First-principles data

Within PET-OMat-S (machine-learned potential), Ni2Ag2CdGe (P-6m2, hexagonal) is found to have a compression modulus of 112 GPa.

BaSrZr2O6 (Fm-3m, cubic) was studied in DFT-LDA, where its compression modulus equals 176 GPa.

Within GGA-PBE, NbGe (Fm-3m, cubic) is found to have a compression modulus of 140 GPa.

AsPTe3 (C2/m, monoclinic) was studied in PBE+D3(BJ), where its compression modulus equals 36 GPa.

Within EAM (force field), Fe2PtCo (Cmmm) is found to have a compression modulus of 171 GPa.

Within PET-OMat-S (machine-learned potential), IrPtNi2Si4 (Pm) is found to have a compression modulus of 178 GPa.

When Na (Im-3m) is measured, the bulk modulus is 6.6 GPa (single crystal, 299 K, from single-crystal elastic constants). Within SevenNet-0 (machine-learned potential), body-centered cubic sodium is found to have a compression modulus of 7 GPa.

Within PET-OMat-S (machine-learned potential), GeSi4C4Sn (P3m1, trigonal) is found to have a compression modulus of 141 GPa.

Within GGA-PBEsol, AgCuCl2 (P3m1, trigonal) is found to have a compression modulus of 46 GPa.

Sn3GeS4Se4 (P-3m1, trigonal) was studied in PET-OMAD-S+D3(BJ) (machine-learned potential), where its compression modulus equals 44 GPa.

OsAs2 (Pnnm, orthorhombic) (cell parameters taken from FeAs2) was studied in r²SCAN, where its compression modulus equals 317 GPa.

Within SevenNet-l3i5 (machine-learned potential), CoVAsO6 (Cc) is found to have a compression modulus of 51 GPa.

When Co (Fm-3m) is measured, the bulk modulus is 187 GPa (fcc). Co (Fm-3m) was studied in CHGNet 0.3.0 (machine-learned potential), where its compression modulus equals 121 GPa.

KAgSiF6 (F-43m, cubic) was studied in PBE+D3(BJ), where its compression modulus equals 48 GPa.

Na2Al2SiGe (P4mm) was studied in PET-OMat-S (machine-learned potential), where its compression modulus equals 38 GPa.

In experiments on Li3P (hexagonal Na3As-type, P63/mmc), the bulk modulus is 30 GPa (powder, 300 K, XRD pressure-volume data). Within PET-OMAD-S+D3(BJ) (machine-learned potential), Li3P (P6/mmm) is found to have a compression modulus of 32 GPa.